First-principles data

When Ir2 Nb1 O8 Ti1 (No. 65) (at 8 GPa) is calculated with PBE, the calculated electronic band gap is 0.00 eV.
We ran PBE+D3(BJ) on 6H-SiC (P63mc) and found that its calculated electronic band gap is 2.03 eV. In experiments on it, the band gap is 3.0 eV (6H, UV-Vis-NIR transmission).
We ran r2SCAN on Ba4 Hf1 O12 Ti2 Zr1 (No. 38) (+1% biaxial strain in the (100) plane) and found that its calculated electronic band gap is 2.80 eV.
When a two-dimensional (2D) nanosheet of antimony telluride (Sb2Te3) (-1% biaxial strain in its plane) is calculated with revPBE+SOC, the calculated electronic band gap is 0.52 eV.